C4H5N5O4 (Pc): theory against experiment

Volume. Experiment gives 9.87 Å³/atom (170 K, diffraction). Calculations give 9.36 Å³/atom with r2SCAN+rVV10.